DFT results

| Crystal | Space group | Case | expt. | Functional | Remark | Result |
|---|---|---|---|---|---|---|
| CrErO6Te | P-31c, no. 163 | - | - | r2SCAN+U | - | average second-order on-site IFC of Er atoms 191 N/m; average second-order on-site IFC of Cr atoms 404 N/m; average second-order on-site IFC of Te atoms 755 N/m; average second-order on-site IFC of O atoms 241 N/m |
| Cu2S2Se2SiZn | C2, no. 5 | - | - | DFT-r2SCAN | - | centre of the most intense infrared absorption band 479 cm⁻¹; integrated intensity of the strongest infrared absorption band 514 km/mol; infrared intensity sum 1937 km/mol; max. polar LO freq. 502 cm⁻¹ |
| stannite-type CuGaSe4Zn2 | - | holes | - | r2SCAN+SOC | The undoped crystal's own electrons and holes change the coefficient by 10 μV/K or more up to 10¹⁸ per cm³ at 900 K, and the second set's often at heavier doping and lower temperature too. Those values hang on the gap, and on giving electrons and holes the same relaxation time. r2SCAN usually makes a gap too narrow. HSE06 gives these bands a gap of 1.73 eV | peak relaxation-time-normalized power factor at 300 K with S at least 100 μV K⁻¹ in absolute value 11 ×10¹⁰ W/(m K² s) |
| Ca3MgSn2 | Ibam | at 300 K | - | DFT-r2SCAN | - | phonon thermal conductivity 2.1 W/(m K); phonon thermal conductivity of the isotopically pure crystal 2.1 W/(m K); phonon thermal conductivity κph in grains of size 100 nm 1.5 W/(m K); phonon thermal diffusivity 1.6 mm²/s; isochoric heat capacity per unit volume 1.30 MJ/(m³ K); Cv-weighted anharmonic phonon linewidth as % of frequency 2.1 |
| AlB2-type magnesium diboride | P6/mmm, no. 191 | - | electron–phonon coupling constant 0.89 (polycrystal, 87.7% dense, by McMillan's formula, McMillan formula with Tc = 39 K), superconducting temperature 38.9 K (polycrystal, onset, sample B, SQUID dc magnetization) | DFT-r2SCAN | - | λep 0.67; share of the total EPC constant due to the three lowest-frequency phonon branches 10 %; critical temperature for superconductivity 15 K; Tc^aniso 39 K; critical temperature Tc estimated with McMillan's equation 16 K; Allen-Dynes superconducting critical temperature 17 K |
| CaSe3Sn2 | Immm, no. 71 | - | - | r2SCAN+SOC | The undoped crystal's own electrons and holes change the coefficient by 10 μV/K or more up to 10¹⁹ per cm³ at 900 K, and the second set's often at heavier doping and lower temperature too. Those values hang on the gap, and on giving electrons and holes the same relaxation time. r2SCAN usually makes a gap too narrow. HSE06 gives these bands a gap of 0.72 eV | intrinsic σ/τ along c at 300 K 1.6e-05 ×10¹⁸ per Ω m s; intrinsic σ/τ along c at 600 K 0.011 ×10¹⁸ per Ω m s; intrinsic σ/τ along c at 900 K 0.12 ×10¹⁸ per Ω m s |
| V5B6 | Cmmm | - | - | DFT-r2SCAN | - | (1/ρ)(dρ/dT) at 300 K 0.49 % per K; electrical resistivity at 77 K 0.45 μΩ-cm; ρ_wire (8 nm, 300 K, best of three axes) 21 μΩ-cm; electronic mean free path λ at T = 300 K weighted by contribution to the current 10 nm; Drude lifetime τD at T = 300 K 22 fs; κe (Wiedemann–Franz, 300 K) 58 W/(m K) |
| CsMgSb | P4/nmm, no. 129 | - | - | r2SCAN+rVV10 | - | average second-order on-site IFC of Cs atoms 29 N/m; average second-order on-site IFC of Mg atoms 62 N/m; average second-order on-site IFC of Sb atoms 78 N/m |
| CsCl-type ruthenium monoaluminide | - | - | - | DFT-r2SCAN | - | direction-averaged coefficient of linear thermal expansion (CLTE) at 300 K 7.9 ×10⁻⁶ K⁻¹; linear thermal expansivity α averaged over the range 300–1000 K 8.7 ×10⁻⁶ K⁻¹; full-QHA average linear expansion coefficient α at 300 K 8.2 ×10⁻⁶ K⁻¹; electronic thermal expansion coefficient αel 0.1 ×10⁻⁶ K⁻¹; mode-averaged Grüneisen parameter ⟨γ⟩ at T = 300 K 1.81; thermal pressure coefficient at 300 K 5.1 MPa/K |
| Al2MgSe2Te2 | P1, no. 1 | - | - | r2SCAN+rVV10 and r2SCAN | - | maximum longitudinal piezoelectric coefficient e33* 0.23 C/m2; piezoelectric coefficient d33 maximized over crystal orientation 4.1 pC/N; largest shear piezoelectric modulus d 8.1 pC/N; abs(dh) 0.7 pC/N; effective g33 along the optimum direction 55.3 mV m/N; max. thickness-mode k² 0.9 % |
| FeGeSc | P-62m, no. 189 | - | - | DFT-PBEsol | - | intrinsic resistivity at 300 K 370.0 μΩ-cm |
| AgCl8Hg2Rb2 | C2/m, no. 12 | - | - | r2SCAN+rVV10 | - | u_rms(Rb) along a at 298 K 0.149 Å; root mean square displacement (RMSD) of Rb along the crystallographic b axis at 298 K 0.173 Å; root mean square atomic displacement (Rb, ∥ c, 298 K) 0.160 Å; u_rms(Ag) along a at 298 K 0.151 Å; root mean square displacement (RMSD) of Ag along the crystallographic b axis at 298 K 0.130 Å; root mean square atomic displacement (Ag, ∥ c, 298 K) 0.153 Å |
| CrO6SmTe | P-31c, no. 163 | at 600 K | - | r2SCAN+U | - | median phonon MFP for thermal transport 14 nm; v_median of heat-carrying phonons 2.7 km/s; median τ of heat-carrying phonons 5.0 ps |
| BaNiO5Y2 | Immm, no. 71 | at 300 K | - | r2SCAN+U | - | phonon thermal conductivity 3.3 W/(m K); phonon thermal conductivity of the isotopically pure crystal 3.3 W/(m K); phonon thermal conductivity κph in grains of size 100 nm 2.8 W/(m K); phonon thermal diffusivity 1.3 mm²/s; isochoric heat capacity per unit volume 2.53 MJ/(m³ K); Cv-weighted anharmonic phonon linewidth as % of frequency 4.5 |
| CaIrO3-type sodium trifluorozincate | - | at 300 K | - | DFT-r2SCAN | - | median phonon group velocity (heat-carrying modes, κ_max direction) 2.2 km/s; median phonon scattering time for heat-carrying modes in the direction of best heat conduction 1.6 ps |
| F8In2Mn | C2/m, no. 12 | - | - | r2SCAN+U | - | u_rms(F) along a at 298 K 0.118 Å; root mean square displacement (RMSD) of F along the crystallographic b axis at 298 K 0.133 Å; root mean square atomic displacement (F, ∥ c, 298 K) 0.130 Å |
| Ca3O12Sn4Sr | Pm, no. 6 | - | - | DFT-r2SCAN | signs depend on the cell's orientation | electro-optic coefficient r11 -0.21 pm/V; electro-optic coefficient r62 0.20 pm/V; electro-optic coefficient r51 0.17 pm/V; electro-optic coefficient r42 0.15 pm/V; electro-optic coefficient r31 0.10 pm/V; electro-optic coefficient r53 0.08 pm/V |
| Ca4Te2SeS | P2/m | at 300 K | - | r2SCAN+rVV10 | - | lattice thermal conductivity κL of an individual 100 nm crystallite along the a axis 3.1 W/(m K); lattice thermal conductivity along the b axis within a single 100 nm grain 3.4 W/(m K); phonon thermal conductivity in the c direction inside one 100 nm grain 3.0 W/(m K) |
| LBO (LiB3O5) | Pna21 | - | - | DFT-r2SCAN | - | u_rms(O) along a at 298 K 0.090 Å; root mean square displacement (RMSD) of O along the crystallographic b axis at 298 K 0.078 Å; root mean square atomic displacement (O, ∥ c, 298 K) 0.091 Å |
| Cr4CuMgSe8 | F-43m, no. 216 | - | - | DFT-r2SCAN | - | rms vibrational amplitude of copper along a single axis at T = 0 K 0.049 Å; rms vibrational amplitude of magnesium along a single axis at T = 0 K 0.057 Å; rms vibrational amplitude of chromium along a single axis at T = 0 K 0.044 Å; rms vibrational amplitude of selenium along a single axis at T = 0 K 0.041 Å |
| Na2PdH4 | I4/mmm | electrons | - | r2SCAN+SOC | - | 900 K Seebeck coefficient when doped to 1e+18 carriers per cubic centimeter -622 μV/K; 900 K Seebeck coefficient when doped to 1e+19 carriers per cubic centimeter -424 μV/K; 900 K Seebeck coefficient when doped to 1e+20 carriers per cubic centimeter -236 μV/K; 900 K Seebeck coefficient when doped to 1e+21 carriers per cubic centimeter -89 μV/K |
| bismuth selenide chloride | Pnma, no. 62 | at 300 K | - | r2SCAN+rVV10 | - | lattice thermal conductivity κL of an individual 100 nm crystallite along the a axis 0.68 W/(m K); lattice thermal conductivity along the b axis within a single 100 nm grain 2.0 W/(m K); phonon thermal conductivity in the c direction inside one 100 nm grain 0.49 W/(m K) |
| InMoO4 | C2/c | - | - | r2SCAN+U | - | u_rms(In) along a at 298 K 0.073 Å; root mean square displacement (RMSD) of In along the crystallographic b axis at 298 K 0.081 Å; root mean square atomic displacement (In, ∥ c, 298 K) 0.072 Å; u_rms(Mo) along a at 298 K 0.060 Å; root mean square displacement (RMSD) of Mo along the crystallographic b axis at 298 K 0.069 Å; root mean square atomic displacement (Mo, ∥ c, 298 K) 0.056 Å |
| GaLaOS2 | Pca21, no. 29 | - | - | DFT-r2SCAN | - | NLO coefficient d_powder 4.04 pm/V; maximum SHG coefficient d for parallel pump and harmonic polarizations 7.67 pm/V; Miller δ 0.047 pm/V |